Calculated properties

crystal, symmetry, case, theory, remark, result, measured
HfLa2O6Zn, Fm-3m, -, DFT (PBEsol), doubtful, harmonic average of the effective mass of holes over crystal directions 0.745 m_0, -
NaNdZr2O6, Fm-3m, at 20 GPa, LAK, -, density of states N(E) averaged over approximately EF ± 0.2 eV 0.823 states/eV per atom; spin polarization ratio near the Fermi energy 92.78 %; maximum local spin moment 2.924 Bohr magnetons, -
BiFeO2S, P4mm, +4.5% uniaxial strain along [110], HSE06 hybrid DFT, -, magnetic moment 0.00 μB/atom, -
MgCdPI, P3m1, -0.5% biaxial strain in the (0001) plane, PBE+D3(BJ), -, ε⊥ (normal to the (0001) plane) 0.265 %, -
Al2BaO6Pb, R32, -, RPBE+U, -, theoretical VBM–CBM gap 0.00 eV, -
HfO8Ti2Zr, Pm, +3% uniaxial strain along [010], MACE-MPA-0 (machine-learned potential), -, strain energy Es 3.278 meV/atom; longitudinal stress in uniaxial tension (+) or compression (−) 2.864 GPa, -
AlInO3, P63/mmc, -1% biaxial strain in the (10-10) plane, DFT (PBE), -, frequency of the lowest Γ-point optical mode (negative values denote imaginary frequencies) 91.15 cm^-1, -
CsCl-type ClRb, -, +3% biaxial strain in the (111) plane, DFT (PBE), without LO-TO splitting, top zone-centre optical mode 100 cm^-1, "ClRb (Fm-3m): highest zone-centre phonon = 118 cm⁻¹ (film, far-infrared transmission)"
Bi2O6RuSc, R3, -, SevenNet-l3i5 (machine-learned potential), -, Hill shear modulus 38.83 GPa; modulus of elasticity (Hill average) 104.8 GPa; C11 198.5 GPa; C12 123.6 GPa; C13 90.39 GPa; C33 112.4 GPa, -
C4Si3Ta, Cm, -, DFT (PBE), -, density of states N(E) averaged over approximately EF ± 0.2 eV 0.218 states/eV per atom, -
MoN3Zr2, Immm, at 12 GPa, WC, -, density of states N(E) averaged over approximately EF ± 0.2 eV 0.400 states/eV per atom, -
HfO6Si2, C2, on the lattice of GeSi2O6, HSE06 hybrid DFT, -, theoretical smallest direct gap 7.016 eV, -
NaPd3, I4/mmm, +2% biaxial strain in the (001) plane, DFT-LDA, -, theoretical VBM–CBM gap 0.00 eV, -
BaHgPbSe3, P-6, at 8 GPa, r2SCAN meta-GGA, -, theoretical VBM–CBM gap 0.00 eV, -
C2In2Sc3Sr3, P-4m2, -, DFT (PBEsol), -, ΔHf -0.10 eV atom⁻¹, -
CoNi3Si8, C2/m, +0.75% biaxial strain in the (010) plane, MACE-MPA-0 (machine-learned potential), -, "strain energy Es 1.202 meV/atom; average in-plane normal stress (+ tensile, − compressive) 1.899 GPa", -
Al2N5Sc2Y, R3m, -, DFT (PBE), doubtful: the gap is so narrow that the bands may be inverted, electron effective mass 0.30 m_0, -
HfMgO6SrTi, F-43m, at 8 GPa, HSEsol, -, theoretical VBM–CBM gap 3.15 eV, -
F4LiV, P21/c, -, PBE+U, -, ΔHf -3.23 eV atom⁻¹, -
ordered Ge0.75Si0.25, P3m1, -, MACE-MPA-0 (machine-learned potential), -, atomic volume 22.6 Å³/atom, -
AuRb, Pm-3m, on the lattice of CsAu, DFT (PBE), -, Hill shear modulus 5.63 GPa; modulus of elasticity (Hill average) 13.14 GPa; C11 15.44 GPa; C12 2.16 GPa; C44 5.04 GPa, -
Mo2SeTe3, Imm2, -, rev-vdW-DF2, -, ΔHf -0.32 eV atom⁻¹, -
Fe3NiB4, Pmn21, +0.75% biaxial strain in the (100) plane, DFT (PBEsol), -, longest B bond length in the first coordination shell 1.794 Å; ε⊥ (normal to the (100) plane) -0.747 %, -
rock-salt EuS, -, "+1.6% uniaxial strain along [111], other dimensions held", TPSS, -, theoretical VBM–CBM gap 0.00 eV, unstrained EuS (Fm-3m): optical gap = 1.65 eV (absorption edge)